Computed values

Q: What does r²SCAN give for TiZrO₄ in C2/m (ε_[001] = +3%, uniaxial)?
A: The theoretical min. direct gap is 3.854 eV.
Experiment gives unstrained TiZrO4 (alloy, Pbcn) a band gap of 3.65 eV (diffuse reflectance at room temperature).

Task: estimate the GGA-PBEsol result for Pb3CdSe2Te2 in R-3m (on the lattice of Pb3ZnSe2Te2) (remark: doubtful).
Answer: effective mass of electrons 0.14 m0

Q: What does SevenNet-0 (machine-learned potential) give for SrAl₂ZrO₆ in P4/mmm?
A: The Voigt–Reuss–Hill shear modulus is 109.0 GPa, the VRH Young's modulus is 276.8 GPa, the elastic tensor component C11 is 337.3 GPa, the elastic tensor component C12 is 149.4 GPa, the elastic tensor component C13 is 125.1 GPa and the elastic tensor component C33 is 332.7 GPa.

Task: estimate the r²SCAN result for RbNaZnSe₂ in C2/c.
Answer: mean atomic volume 28.8 Å³/atom

Task: estimate the r²SCAN result for Y₂WMoGe₂C in Cm.
Answer: ⟨d⟩ from the Ge site to its 4 NNs 2.599 Å

Task: estimate the MACE-MPA-0 (machine-learned potential) result for FeRh₂Pt₃ in P3m1 (remark: without LO-TO splitting).
Answer: highest Γ-point phonon frequency 263 cm-1

Task: estimate the HSE06+D3(BJ) result for C₆H₂Br₂N₂O in P2₁2₁2₁ (at a pressure of 1 GPa).
Answer: effective mass of electrons 3.16 m0

Q: What does PET-OMat-S (machine-learned potential) give for gamma′-Ni3Al in Pm-3m (-0.8% uniaxial strain along [111])?
A: The E_strain is 0.693 meV per atom and the uniaxial stress σ (positive in tension) is -2.516 GPa.

Q: What does GGA-PBEsol give for Fe2PtNi3 in R-3m?
A: The density is 11.59 g cm⁻³, the nearest-neighbor distance averaged over all atoms is 2.501 Å, the lattice parameter a is 5.069 Å, the lattice parameter c is 18.65 Å and the ⟨d⟩ from the Fe site to its 12 NNs is 2.522 Å.

Task: estimate the optB88-vdW result for C₁₆H₄F₆P₂Se₂ in P1̄ (at a pressure of 1.5 GPa).
Answer: effective mass of electrons 3.93 m0

Task: estimate the r²SCAN result for TaIrAgAl in F-43m.
Answer: theoretical min. direct gap 1.091 eV

Task: estimate the r²SCAN result for AgPbSeF in P4/nmm ((001) in-plane biaxial strain of +2%) (remark: doubtful: two programs disagree under PBEsol).
Answer: effective mass of electrons 0.80 m0